Within DFT (LDA), the point defect Ge<sub>Pt</sub> (site 1 of 2) in Pt<sub>3</sub>Al intermetallic [I4/mcm] (x_Ge = 16.7%) is found to have an average DOS within approximately ±0.4 eV of the Fermi level of 0.422 states/eV per atom.
The neutral point defect V<sub>In</sub> in strontium indium oxide Sr<sub>3</sub>InO [Pmma] (simulation box of 30 atoms) was studied in DFT-PBEsol, where its average DOS within approximately ±0.4 eV of the Fermi level equals 0.594 states/eV per atom.
Within MS0, the magnesium hafnium carbide MgHf<sub>2</sub>C [R3m] is found to have an average DOS within approximately ±0.4 eV of the Fermi level of 0.589 states/eV per atom.
The point defect Li<sub>Au</sub> in A15 V<sub>3</sub>Au [Pm-3n] (on 1 of 8 sublattice sites) was studied in r2SCAN+D3(BJ), where its average DOS within approximately ±0.4 eV of the Fermi level equals 1.228 states/eV per atom.
the platinum tantalum sulfide PtTa<sub>2</sub>S<sub>6</sub> [C2/m] was studied in AM05, where its average DOS within approximately ±0.4 eV of the Fermi level equals 0.143 states/eV per atom.
HfVGa intermetallic [Imma] was studied in optB88-vdW, where its average DOS within approximately ±0.4 eV of the Fermi level equals 0.915 states/eV per atom.
Within DFT-PBEsol, Nb<sub>11</sub>W intermetallic [Immm] is found to have an average DOS within approximately ±0.4 eV of the Fermi level of 1.301 states/eV per atom, a G<sub>H</sub> of 32.68 GPa, a VRH Young's modulus of 92.74 GPa, a Poisson's ratio ν<sub>H</sub> in the Hill approximation of 0.419, a longitudinal sound velocity v<sub>l</sub> (polycrystalline) of 4.934 km/s and a S-wave velocity of the polycrystalline material of 1.842 km/s.
Within DFT-PBEsol, Sc substituting for W in WTi2O6 [C222] (1 in 4) is found to have an average DOS within approximately ±0.4 eV of the Fermi level of 0.360 states/eV per atom, a spin polarisation in the vicinity of the Fermi level of 16.98 %, a cell spin magnetic moment of 4.128 μB and a maximum atom-resolved spin moment of 0.359 μB.
Within DFT-HSE06, the point defect Sn<sub>Ge</sub> in magnesium yttrium copper germanide Mg<sub>2</sub>YCu<sub>2</sub>Ge<sub>2</sub> [R-3m] (on 1 of 8 sublattice sites) is found to have an average DOS within approximately ±0.4 eV of the Fermi level of 0.180 states/eV per atom.
The point defect Zr<sub>V</sub> (site 1 of 2) in vanadium molybdenum silicide V<sub>5</sub>MoSi<sub>2</sub> [P-4m2] (on 1 of 20 sublattice sites) was studied in DFT-HSE06, where its average DOS within approximately ±0.4 eV of the Fermi level equals 0.737 states/eV per atom.
The point defect Cd<sub>Pd</sub> in Sc<sub>3</sub>Pd<sub>2</sub>Zn<sub>7</sub> intermetallic [C2/m] (on 1 of 6 sublattice sites) was studied in DFT-HSE06, where its average DOS within approximately ±0.4 eV of the Fermi level equals 0.527 states/eV per atom.
Within DFT-PBEsol, W<sub>3</sub>GeSi<sub>5</sub> [Fmm2] is found to have an average DOS within approximately ±0.4 eV of the Fermi level of 0.147 states/eV per atom.
LaVNiP2 [I-4m2] was studied in DFT-PBEsol, where its average DOS within approximately ±0.4 eV of the Fermi level equals 0.779 states/eV per atom, its spin polarisation in the vicinity of the Fermi level equals 5.72 % and its maximum atom-resolved spin moment equals 0.871 μB.
Within DFT-PBEsol, the neutral point defect V<sub>In</sub> (site 2 of 3) in Pd<sub>6</sub>CuIn<sub>5</sub> intermetallic [C2/m] (simulation box of 24 atoms) is found to have an average DOS within approximately ±0.4 eV of the Fermi level of 0.390 states/eV per atom.
The neutral point defect V<sub>Ta</sub> in Sc<sub>2</sub>TaRh<sub>9</sub> intermetallic [P4/mmm] (simulation box of 48 atoms) was studied in r2SCAN+SOC, where its average DOS within approximately ±0.4 eV of the Fermi level equals 0.889 states/eV per atom.
Within DFT (LDA), Ge substituting for Ti in 1T-TiTe2 [P-3m1] (25% Ge) is found to have an average DOS within approximately ±0.4 eV of the Fermi level of 0.564 states/eV per atom.
The point defect Mo<sub>Zr</sub> (8-fold site) in zirconium germanide Zr<sub>5</sub>Ge<sub>4</sub> [P6<sub>3</sub>/mcm] (on 1 of 20 sublattice sites) was studied in DFT-r2SCAN, where its average DOS within approximately ±0.4 eV of the Fermi level equals 0.399 states/eV per atom.
Cu<sub>2</sub>HgSnSeTe<sub>3</sub> [Cm] was studied in DFT-PBEsol, where its average DOS within approximately ±0.4 eV of the Fermi level equals 0.147 states/eV per atom.
Within HSE12s+SOC, the magnesium tantalum boride MgTa<sub>3</sub>B<sub>8</sub> [P6/mmm] is found to have an average DOS within approximately ±0.4 eV of the Fermi level of 0.206 states/eV per atom.
The point defect S<sub>O</sub> in copper oxide CuO [P4<sub>2</sub>/mmc] (on 1 of 16 sublattice sites) was studied in DFT-r2SCAN (remark: doubtful: a missing or small moment may come from starting with too little spin, or none), where its average DOS within approximately ±0.4 eV of the Fermi level equals 0.547 states/eV per atom.
Within DFT-r2SCAN, NiAu2Ga2 [P3m1] is found to have an average DOS within approximately ±0.4 eV of the Fermi level of 0.395 states/eV per atom.
Within DFT-HSE06, Na substituting for Zr in ZrTiTe4 [P2/m] (1 in 4) is found to have an average DOS within approximately ±0.4 eV of the Fermi level of 0.311 states/eV per atom.
Measurements on Ni0.5Pt0.5 (alloy, Fm-3m) find an ordered moment of 0.28 μB (for Ni, magnetic diffuse neutron scattering). Within DFT-PBEsol, NiPt intermetallic [C2/m] is found to have an average DOS within approximately ±0.4 eV of the Fermi level of 1.459 states/eV per atom, a spin polarisation in the vicinity of the Fermi level of -40.41 % and a maximum atom-resolved spin moment of 0.755 μB.
Within HSEsol, Al2TeS [P4/mmm] is found to have an average DOS within approximately ±0.4 eV of the Fermi level of 0.282 states/eV per atom.